According to vdW-DF-C09, Ge3TeSSe4 (P3m1) (on the lattice of Pt3TeSSe4) has an electronic density of states near the Fermi level (within about 0.2 eV) of 0.427 states/eV per atom.

According to DFT-HSE06, Ac2FeNaSe6 (No. 225) has a magnetic moment per atom of 0.32 μB per atom.

According to HSE06+D3(BJ), NOFCl2 (P21/c) has a calculated minimum direct band gap of 3.296 eV.

At the DFT-PBEsol level, AgBiF6Rb2 (No. 225) shows a formation enthalpy of -2.22 eV/atom.

At the EV93 level, C16H8N2 (P-1) (at 1 GPa) shows a me* of 2.36 m₀.

At the DFT-PBEsol level, Au2Co2HfTi3 (No. 8) (P = 15 GPa) (remark: doubtful: it relaxed to a cell whose proportions differ from the given one's by over 8%) shows a cell volume per atom of 14.0 A^3/atom.

At the mBEEF level, Ni2B (dinickel boride) (No. 140) (+0.5% [001] uniaxial strain) shows a cell volume per atom of 8.5 A^3/atom. In experiments on unstrained Ni2B (I4/mcm), the volume is 8.82 Å³/atom (diffraction).

At the PET-OMat-S (machine-learned potential) level, Pb5Se7 (No. 12) shows a bulk modulus K of 30 GPa.

At the optB88-vdW level, MgScTi4Co6 (I4/mmm) (at 15 GPa) shows an electronic density of states near the Fermi level (within about 0.4 eV) of 0.882 states/eV per atom and a maximum local spin moment of 0.000 μ_B.

At the DFT-r2SCAN level, CoCu4In (No. 6) shows a magnetic moment per atom of 0.29 μB per atom.

At the TPSS level, ScNbO4 (scandium orthoniobate) (No. 115) shows a hole effective mass (harmonic mean over directions) of 1.205 m₀.

According to DFT-r2SCAN, ordered Mg0.8Hg0.2Te (No. 166) (P = 4 GPa) has an electronic density of states near the Fermi level (within about 0.2 eV) of 0.147 states/eV per atom.